PbCdTe2 (space group P-6m2, hexagonal), pressure: 4.5 GPa by rev-vdW-DF2 → atomic volume 33 A^3/atom
YPb2NbO6 (space group P4/mmm, tetragonal) by SevenNet-l3i5 (machine-learned potential) → atomic volume 15 A^3/atom
Tl2TeI6 (space group Fm-3m, cubic) by DFT-LDA → atomic volume 38 A^3/atom; vs measured: Tl2TeI6 (P21/c): volume = 40.12 Å³/atom (diffraction)
FePb2TaO6 (space group Fm-3m, cubic), biaxial ε∥ = -2%, (111) plane by PET-OMat-S (machine-learned potential) → atomic volume 12 A^3/atom
Ag2Se (space group Fm-3m, cubic), biaxial ε∥ = -1.2%, (001) plane by DFT (PBEsol) → atomic volume 21 A^3/atom; vs measured: unstrained Ag2Se (P212121): volume = 19.86 Å³/atom (290 K, diffraction)
In2AlSb3 (space group Cm, monoclinic), Cm ordered phase, 39% dissimilar pairs by DFT (PBEsol) → atomic volume 33 A^3/atom
hexagonal close-packed Zr by optB88-vdW → atomic volume 23 A^3/atom; vs measured: volume = 23.28 Å³/atom (diffraction)
TaNiSi2 (space group I4/mmm, tetragonal), pressure: 7.5 GPa by MACE-MPA-0 (machine-learned potential) → atomic volume 13 A^3/atom
BeZn2S2Se (space group P3m1, trigonal) by PET-OMAD-S (machine-learned potential) → atomic volume 19 A^3/atom
HfWN2 (space group P-6, hexagonal), biaxial ε∥ = +0.8%, (0001) plane by DFT (PBE) → atomic volume 12 A^3/atom
glaserite-type K3NaCr2O8, biaxial ε∥ = -2%, (10-10) plane by CHGNet 0.3.0 (machine-learned potential) → atomic volume 17 A^3/atom; vs measured: unstrained K3NaCr2O8 (P-3m1): volume = 15.96 Å³/atom (diffraction)
monoclinic WO3 (space group P21/c), -1% biaxial strain in the (001) plane by DFT (PBEsol) → atomic volume 14 A^3/atom; vs measured: unstrained WO3 (P21/c): volume = 13.22 Å³/atom (diffraction)